First-principles data

HISS run on ordered ZnYCuAs1.5P0.5 in Cm finished: theoretical smallest valence-to-conduction band gap at the same k-point = 0.728 eV, m_h* (harmonic average over directions) = 0.191 m0
HISS run on scheelite SrWO4 in I41/a finished: theoretical smallest valence-to-conduction band gap at the same k-point = 6.859 eV
HSE06 run on TiMo2Al2 in P4/mbm finished: theoretical bandgap = 0.00 eV
PBEsol+DMFT run on TiCuAl2 in P4/mmm finished: largest long-lived d-shell local moment in the paramagnetic state = 0.166 μ_B, largest unscreened (instantaneous) d-shell local moment = 1.676 μ_B, quasi-particle mass in units of the bare band mass = 1.146
r2SCAN+SOC run on ScMoN3 in Pmc21 finished: m_h* (harmonic average over directions) = 1.125 m0
HISS run on Sc2GeSe in R-3m, +3.38% shear strain between [0001] and [1-100] finished: theoretical bandgap = 0.00 eV
r2SCAN+rVV10 run on CrTaAs2 in P-3m1 finished: DOS near E_F (about ±0.4 eV) = 0.471 states/eV per atom, largest local spin magnetic moment μ_spin = 3.177 μ_B
r2SCAN run on Ge5Si3 in R3m, +2.4% uniaxial strain along [11-20], other dimensions held finished: lowest zone-centre optic mode frequency (negative when imaginary) = 62.33 cm-1
PBEsol run on Sr2CaInC in P4/mmm (remark: without LO-TO splitting) finished: maximum zone-center phonon frequency (no LO-TO splitting) = 300 cm-1
PBEsol run on GaAl2BP4 in R3m, +1.2% biaxial strain in the (0001) plane finished: lowest zone-centre optic mode frequency (negative when imaginary) = 74.38 cm-1
HSE06 run on ZrFe4Au in F-43m, -0.5% biaxial strain in the (001) plane finished: net magnetic moment μ = 1.69 μB/atom
PBEsol run on ordered TiW0.5Mo0.5C2 in P2/m finished: DOS near E_F (about ±0.2 eV) = 0.311 states/eV per atom, shear modulus (VRH average) = 225.3 GPa, polycrystalline Young's modulus (Hill) = 548.5 GPa, VRH Poisson's ratio = 0.217, longitudinal acoustic velocity (polycrystalline average) = 8.415 km/s, polycrystalline shear wave velocity = 5.059 km/s
r2SCAN run on RbHS in I4/m, on the lattice of CsHS (remark: without LO-TO splitting) finished: maximum zone-center phonon frequency (no LO-TO splitting) = 2557 cm-1
PET-OMAD-S (machine-learned potential) run on CsAgBr2 in P4/mmm (remark: doubtful: the cell and its end members may not have kept one structure) finished: mixing enthalpy with respect to Fm-3m AgBr and Fm-3m CsBr = 284.4 meV per atom
LDA run on ZrS2 in R-3m (remark: without LO-TO splitting) finished: maximum zone-center phonon frequency (no LO-TO splitting) = 350 cm-1 [lab value: ZrS2 (P-3m1): highest zone-centre phonon = 335 cm⁻¹ (Raman at room temperature)]
HISS+SOC run on CsNa2Au3Bi2 in R-3m (remark: doubtful: the gap is so narrow that the bands may be crossed or inverted) finished: theoretical bandgap = 0.05 eV
WC run on α-Ta2C in P-3m1 (remark: doubtful) finished: mean carrier speed at the Fermi energy = 4.074 10⁵ m/s
LDA run on LiCdTeI in R3m finished: stiffness matrix element C13 = 20.38 GPa, stiffness matrix element C33 = 34.08 GPa, stiffness matrix element C44 = 5.88 GPa, VRH Poisson's ratio = 0.380, longitudinal acoustic velocity (polycrystalline average) = 2.841 km/s, polycrystalline shear wave velocity = 1.251 km/s
HSE06 run on Sr2Cu in Pnnm finished: cell volume per atom = 41.8 Å³/atom
HSE06+D3(BJ) run on Ag2ZrCl6 in R-3, -1% biaxial strain in the (0001) plane finished: theoretical smallest valence-to-conduction band gap at the same k-point = 4.231 eV, E(ε) − E(0) = 0.666 meV per atom, ⟨σ_∥⟩ (tension positive) = -0.428 GPa
HSE06 run on TaNi5 in P-62m, -3% uniaxial strain along [0001] finished: DOS near E_F (about ±0.2 eV) = 0.459 states/eV per atom, E(ε) − E(0) = 9.537 meV per atom, σ (uniaxial, tension positive) = -9.206 GPa
LDA+SOC run on ordered AgBTe0.5SSe0.5 in C2, +1.2% biaxial strain in the (001) plane finished: theoretical smallest valence-to-conduction band gap at the same k-point = 1.298 eV
HSE06 run on BaSrAg in I4mm finished: enthalpy of formation = -0.15 eV atom⁻¹
WC run on ordered In0.5Ga0.5N in R3m, +2% biaxial strain in the (0001) plane (remark: doubtful: the gap is so narrow that the bands may be crossed or inverted) finished: theoretical smallest valence-to-conduction band gap at the same k-point = 0.130 eV [lab value: In0.5Ga0.5N (alloy, wurtzite, P63mc): band gap = 1.75 eV (film, 295 K, optical absorption)]